formula; space group; system; theory; remark; result; expt.
ordered Mg0.5Hg0.5S; No. 160; fixed MgCdS2 cell; HSE12; -; theoretical Eg (direct) 2.051 eV; -
Cu3Au-type MnPd3; -; -; DFT-HSE06; without LO-TO splitting; highest optical phonon frequency at Γ 215 cm⁻¹; -
Rb2PdH6; No. 225; -; DFT (LDA); -; K0 18 GPa; -
ZnCu3; No. 225; -; MACE-MPA-0 (machine-learned potential); -; formation energy -0.05 eV per atom; ZnCu3 (phase not stated): formation enthalpy -30.1 kJ/mol (298 K)
KCaBiI6; P312; +1.6% biaxial strain in the (0001) plane; MACE-MPA-0 (machine-learned potential); -; average volume per atom 49.8 Å3/atom; -
MnRu2Bi; Immm; -; HSE12s; -; net magnetic moment μ 1.11 μB/atom; -
CdHgZn5S7; No. 160; -; DFT-PBEsol; -; lowest optical-branch frequency at the BZ center (negative for an imaginary mode) 23.05 cm⁻¹; -
Sr2PbO4-type Cd2SnO4; -; +1.2% isotropic strain within the (100) plane; DFT-r2SCAN; -; average volume per atom 12.9 Å3/atom; unstrained Cd2SnO4 (Pbam): volume 12.51 Å³/atom (diffraction)